DFT results

Experiment gives Nb (Im-3m) a shear modulus of 37.5 GPa (bcc), a Young's modulus of 103 GPa, a C11 of 247 GPa (single crystal, 300 K), a C12 of 129.2 GPa (single crystal, 77 K, ultrasonic pulse-echo), a C44 of 28.2 GPa (single crystal) and a Poisson's ratio of 0.397 (bcc). CHGNet 0.3.0 (machine-learned potential) predicts that Nb (niobium) has a shear modulus (Hill average) of 9.68 GPa, a Young's modulus (Hill average) of 28.35 GPa, an elastic constant C11 of 163.4 GPa, an elastic constant C12 of 115.9 GPa, an elastic constant C44 of 4.77 GPa and a Poisson's ratio (Hill average) of 0.464.

PET-OMat-S (machine-learned potential) gives VCoSi2 (P4/mmm) a shear modulus (Hill average) of 37.17 GPa, a Young's modulus (Hill average) of 104.4 GPa, a Poisson's ratio (Hill average) of 0.404, a longitudinal speed of sound in a polycrystal of 6.294 km/s, a transverse speed of sound in a polycrystal of 2.525 km/s and an elastic Debye temperature of 373.8 K.